First-principles data

r²SCAN predicts that ReCl3 [R-3m] (remark: it relaxed far from the starting structure) has a V/N of 28 Å³/atom. Experimentally, ReCl3 (R-3m) has a volume of 26.13 Å³/atom (diffraction).

r²SCAN gives Sr3Cu2Sc2O5S2 [I4/mmm] a V/N of 15 Å³/atom. Measurements on it find a volume of 15.42 Å³/atom (diffraction).

SCAN gives HoVO4 [I41/amd] a cell parameter a of 7.058 Å and a unit-cell edge length c of 6.243 Å. As measured, it has a = 7.121, c = 6.293 Å (diffraction).

BLYP gives jeppeite (K2Ti6O13) [C2/m] a computed bandgap energy of 2.7 eV. Experimentally, it has a band gap of 3.5 eV (powder).

rVV10 predicts that LaTe3 [No. 63] has a cell parameter a of 4.485 Å, a length of lattice vector b of 26.866 Å and a unit-cell edge length c of 4.485 Å. As measured, it has a = 4.392, b = 26.245, c = 4.417 Å (powder XRD, on the paper's own axes).

vdW-DF2 predicts that monazite-type CrSrO4 has an enthalpy of formation of -2.8 eV per atom. When it is measured, the formation enthalpy is -1435 kJ/mol (monoclinic).

LAK predicts that hexagonal MnYO3 [No. 185] has a spin moment of manganese of 3.25 Bohr magnetons. In experiments on it, the ordered moment is 3.3 μB (for Mn, 10 K, neutron powder diffraction).

r²SCAN gives Sc2CdS4 [No. 227] a V/N of 22 Å³/atom.